DFT results

[hybrid DFT (HSE06)] LuTaO4 (P21): cell volume per atom = 11.6 Å3/atom [experiment: LuTaO4 (P2/c): volume 11.92 Å³/atom (diffraction)]